Calculated properties

Formula  Symmetry  System  Method  Remark  Result  lab value
InP  -  P = 2 GPa  SCAN  -  hole mass (harmonic mean over directions) 0.173 m_e  InP (F-43m) at ambient pressure: hole mass = 0.6 m_e (298 K, density-of-states)
AlAs  -  -1.5% equibiaxial strain in (001)  r2SCAN  -  volume 22.5 Å³ per atom  unstrained AlAs (F-43m): volume = 22.67 Å³/atom (diffraction)
Hf₂AlNbN₄  I-4m2  -  vdW-DF2  -  density of states within about 0.2 eV of the Fermi level 0.234 states/eV per atom  -
AlB2-type TaB₂  -  -2% equibiaxial strain in (11-20)  r2SCAN  -  density of states within about 0.2 eV of the Fermi level 0.301 states/eV per atom; mean Fermi velocity 9.346 10⁵ m/s; Drude plasma energy (mean over directions) 9.423 eV; resistivity times mean free path, ρλ (mean over directions) 5.719 10⁻¹⁶ Ω m²; energy relative to the unstrained cell 15.64 meV/atom; mean in-plane stress, positive in tension -14.22 GPa  -
Hf₂CO  R3m  keeping the Hf₂CN lattice  r2SCAN  -  mean distance to the nearest neighbour 2.095 Å; mean distance from the O site to its 4 nearest neighbours 2.187 Å  -
Al  Fm-3m  +2% uniaxial strain along [001], other dimensions held  PBE  -  resistivity times mean free path, ρλ (in the basal plane) 5.136 10⁻¹⁶ Ω m²; resistivity times mean free path, ρλ (along c) 4.964 10⁻¹⁶ Ω m²; energy relative to the unstrained cell 2.165 meV/atom; uniaxial stress, positive in tension 2.231 GPa  -
MgZnO₂  P4/mmm  +1.2% equibiaxial strain in (001)  PW91  -  volume 10.0 Å³ per atom  -
CsCl-type SrCd  -  +3.38% [001]/[110] shear strain  RPBE  doubtful: the differences between the cells may be largely numerical noise or rounding  Drude plasma energy (mean over directions) 4.981 eV; resistivity times mean free path, ρλ (mean over directions) 14.92 10⁻¹⁶ Ω m²  -